In the lab, AgGa5Te8 (I41/a) shows a thermal conductivity of 0.54 W/(m K) (polycrystal, 295 K, laser flash). We ran r²SCAN on AgGa₅Te₈ [P4̄2m, no. 111] and found that its lowest zone-center optical phonon frequency (negative if imaginary) is 34.30 1/cm, its direction-averaged lattice contribution to the thermal conductivity at 300 K is 2.836 W/mK and its in-plane (⊥ c) lattice thermal conductivity at 300 K is 3.517 W/mK.

We ran PET-MAD-S 1.6 (machine-learned potential) on Al₂AsInP₂ [P3m1, no. 156] and found that its lowest zone-center optical phonon frequency (negative if imaginary) is 58.39 1/cm, its direction-averaged lattice contribution to the thermal conductivity at 300 K is 24.66 W/mK, its in-plane (⊥ c) lattice thermal conductivity at 300 K is 29.92 W/mK, its c-axis component of the lattice thermal conductivity tensor at 300 K is 14.15 W/mK and its average κL at 300 K (isotopically pure) is 24.69 W/mK.

When Ag₂I₄Zn [I4̄, no. 82] is calculated with HISS+SOC, the lowest zone-center optical phonon frequency (negative if imaginary) is 30.57 1/cm.

We ran PET-OMat-S (machine-learned potential) on AgTi [Pmma, no. 51] and found that its lowest zone-center optical phonon frequency (negative if imaginary) is 89.58 1/cm.

We ran PET-MAD-S 1.6 (machine-learned potential) on CdKO₂Rb [I4mm, no. 107] and found that its lowest zone-center optical phonon frequency (negative if imaginary) is 62.39 1/cm, its direction-averaged lattice contribution to the thermal conductivity at 300 K is 1.546 W/mK, its in-plane (⊥ c) lattice thermal conductivity at 300 K is 1.476 W/mK, its c-axis component of the lattice thermal conductivity tensor at 300 K is 1.688 W/mK and its average κL at 300 K (isotopically pure) is 1.553 W/mK.

When CrB-type BNb (-0.8% biaxial strain parallel to (001)) is calculated with SevenNet-0 (machine-learned potential), the lowest zone-center optical phonon frequency (negative if imaginary) is 134.6 1/cm.

We ran SevenNet-l3i5 (machine-learned potential) on AlAs₂In₃Sb₂ [Cmm2, no. 35] (uniaxial [010] strain of -0.5%) and found that its lowest zone-center optical phonon frequency (negative if imaginary) is 41.33 1/cm.

When HfSiTi [I4/mmm, no. 139] is calculated with GGA-PBEsol, the lowest zone-center optical phonon frequency (negative if imaginary) is 105.9 1/cm, the phonon-induced electrical resistivity parallel to the basal plane at 300 K is 31.80 uOhm cm, the c-axis electron-phonon resistivity at 300 K is 32.47 uOhm cm, the electron-phonon coupling constant λ is 0.508 and the mean free path of electrons at 300 K is 3.783 nm.